Crystal	Symmetry	Case	Theory	V/N [Å3/atom]	expt.
Se<sub>2</sub>S	C2	-	rev-vdW-DF2	25	-
ordered Zr<sub>0.25</sub>Ti<sub>0.75</sub>S<sub>2</sub>	R-3m	-	DFT (LDA)	19	-
ordered Cd<sub>0.8</sub>Hg<sub>0.2</sub>Se	R3m	8 GPa	AM05	26	-
TiRuAl2	F-43m	at 12 GPa	DFT-r2SCAN	13	-
Zr<sub>4</sub>Ti<sub>2</sub>AgIn	Pm	-	DFT-PBEsol	20	-
Be<sub>4</sub>SO<sub>3</sub>	Amm2	-1% equibiaxial strain in (001)	optB86b-vdW	9	-
Ca<sub>2</sub>Y<sub>4</sub>PtAu<sub>5</sub>	I4/mmm	-	DFT-r2SCAN	23	-
Ag<sub>2</sub>CdTiS<sub>2</sub>Te<sub>2</sub>	Fmm2	-	vdW-DF3-opt2	27	-
InB<sub>3</sub>As<sub>4</sub>	P-4m2	-	DFT-r2SCAN	17	-
YSc<sub>2</sub>InN<sub>4</sub>	I-4m2	-	DFT-PBEsol	12	-
TiAl<sub>2</sub>Si	Cmcm	-	rev-vdW-DF2	16	-
Co<sub>3</sub>Si	P6<sub>3</sub>/mmc	-	rVV10	11	-
Li<sub>2</sub>CuP	F-43m	-	r2SCAN+D4	12	Li2CuP (P-3m1): volume 13.68 Å³/atom (diffraction)
LaRh<sub>2</sub>Si<sub>2</sub>N	I4/mmm	+4.5% equibiaxial strain in (100)	DFT-r2SCAN	17	-
PbGe	Pmma	-	optB88-vdW	33	-
quartz (SiO<sub>2</sub>)	P3<sub>2</sub>21	-	LDA+U	12	volume 13.03 Å³/atom (diffraction)
Rb<sub>3</sub>K<sub>2</sub>AgSb<sub>2</sub>	R-3m	-	mBEEF	40	-
CrB<sub>4</sub>	Immm	-1.6% [100] uniaxial strain	DFT-r2SCAN	7	unstrained CrB4 (Immm): volume 7.48 Å³/atom (293 K, diffraction)
PdCu<sub>4</sub>Sn	F-43m	-	r2SCAN-L	14	-
Mg<sub>3</sub>BN<sub>3</sub>	P4/mmm	-	PET-MAD-S 1.6 (machine-learned potential)	11	Mg3BN3 (P63/mmc): volume 12.46 Å³/atom (diffraction)
Te<sub>2</sub>Se	R3m	-	rev-vdW-DF2	31	-
open-framework Si (Si24)	-	-	DFT (LDA)	21	Si (Fd-3m): volume 20.02 Å³/atom (diffraction)
AuPbAs	R3m	-	MS2	31	-
CsKCa<sub>2</sub>Sb<sub>2</sub>	P4mm	-	DFT-r2SCAN	42	-